Formula	Space group	System	Theory	Volume [Å^3/atom]	measured
Ga3AlPAs3	Pmm2	-1.5% uniaxial strain along [100]	PBEsol	21.9	-
AlGa<sub>6</sub>Sb<sub>6</sub>As	R3m, No. 160	at 2 GPa	MACE-MPA-0 (machine-learned potential)	27.9	-
Mg<sub>4</sub>SrBaO<sub>6</sub>	C2/m, No. 12	-	PBEsol	12.2	-
SnZnRh<sub>4</sub>Sc<sub>2</sub>	R-3m, No. 166	-	PBEsol	15.3	-
SnZrHf<sub>2</sub>S<sub>8</sub>	P1, No. 1	Cm order	rev-vdW-DF2	22.5	-
Pd<sub>9</sub>ScMg<sub>2</sub>	R-3m, No. 166	at 12 GPa	PET-OMat-S (machine-learned potential)	16.0	-
Pd<sub>2</sub>ZrZn	P6<sub>3</sub>/mmc, No. 194	-	LDA	16.1	-
CdYCsSe<sub>3</sub>	Cmcm, No. 63	-	r²SCAN	32.1	volume 30.91 Å³/atom (153 K, diffraction)
CS2	P42/mnm	-	optB86b-vdW	26.0	-
MgCd2Hg2S5	C2/m	-	PET-OMAD-S (machine-learned potential)	19.6	-
C<sub>32</sub>H<sub>34</sub>N<sub>2</sub>O<sub>2</sub>S<sub>2</sub>	P-1, No. 2	at 1.5 GPa	LDA	7.7	C32H34N2O2S2 (P-1) at ambient pressure: volume 9.44 Å³/atom (173 K, diffraction)
corundum-type Mg4Ta2O9	P-3c1	-	SevenNet-l3i5 (machine-learned potential)	11.1	volume 10.82 Å³/atom (diffraction)
In3Ga4BSb8	P3m1	+1.2% uniaxial strain along [11-20]	PBEsol	29.4	-
SnGa<sub>2</sub>Cu<sub>3</sub>	Amm2, No. 38	-	PBEsol	15.2	-
C<sub>22</sub>H<sub>14</sub>N<sub>2</sub>	P2<sub>1</sub>/c, No. 14	at 1 GPa	MACE-MPA-0+D3(BJ) (machine-learned potential)	9.0	C22H14N2 (P21/c) at ambient pressure: volume 9.59 Å³/atom (293 K, diffraction)
Al<sub>2</sub>ScCNO	R-3m, No. 166	-	MACE-MPA-0 (machine-learned potential)	11.3	-
Cu<sub>7</sub>Rh	Fm-3m, No. 225	-2% biaxial strain in the (001) plane	PBEsol	11.6	-
Hf4BP3	Pm-3m	at 3 GPa	r²SCAN	16.6	-
Y<sub>2</sub>Mg	I4/mmm, No. 139	+1.5% biaxial strain in the (100) plane	PET-OMat-S (machine-learned potential)	29.5	-
TaVSiC<sub>3</sub>	P3m1, No. 156	-0.5% uniaxial strain along [1-100]	r²SCAN	11.9	-
LaHfNO2	Imma	at 2.5 GPa	PBEsol	13.4	-
antiperovskite Ba3SnO	Pm-3m	+1.5% biaxial strain in the (001) plane	WC	32.1	unstrained Ba3SnO (Pm-3m): volume 32.34 Å³/atom (diffraction)
Ta<sub>7</sub>Ti	P4/mmm, No. 123	-	r²SCAN	18.0	-
BiCaBaBr	R-3m, No. 166	-3% uniaxial strain along [1-100]	r²SCAN	39.5	-
Ni<sub>2</sub>PtCoSi<sub>4</sub>	Pm, No. 6	-	r²SCAN	12.6	-
Hf<sub>3</sub>ScC<sub>2</sub>Te<sub>2</sub>	P3m1, No. 156	-	PBEsol	17.2	-
NbTi<sub>3</sub>SiC<sub>2</sub>	Cmcm, No. 63	-	HSE06	12.7	-
Zr3GeP	Cmcm	-	PBEsol	19.4	-
C16H12N8Se2	P-1	at 3 GPa	r2SCAN+D3(BJ)	9.1	-
PtFe<sub>4</sub>Hf	F-43m, No. 216	spins parallel	BEEF-vdW	13.6	-
Pd7Sb	Fm-3m	-	PBEsol	15.1	-
HgMg<sub>3</sub>TeSe<sub>3</sub>	Ima2, No. 46	-	HSE06	28.7	-